DFT results

## Co (space group Fm-3m)
r2SCAN meta-GGA results
mean density of states in a window of roughly ±0.2 eV centred on EF: 0.642 states/eV per atom
average vF: 5.476 10⁵ m/s
electron spin polarization in an energy window around EF: -59.83 %
largest on-site spin moment: 1.942 Bohr magnetons
lab value: Co (cubic close-packed (fcc), nanocrystalline, Fm-3m): ordered moment 1.8 μB (film, 21.6 nm, for Co, 300 K, SQUID magnetometry)

## MoW2 (space group #65), (010) slab, 14.3 Å film
DFT (PBE) results
mean density of states in a window of roughly ±0.2 eV centred on EF: 0.883 states/eV per atom

## PtPdSi (space group I-4m2)
DFT-LDA results
mean density of states in a window of roughly ±0.2 eV centred on EF: 0.431 states/eV per atom
average vF: 6.754 10⁵ m/s

## ordered WGe0.5Si1.5 (space group #65), (010) slab, 11.9 Å film
r2SCAN+SOC results
mean density of states in a window of roughly ±0.2 eV centred on EF: 0.370 states/eV per atom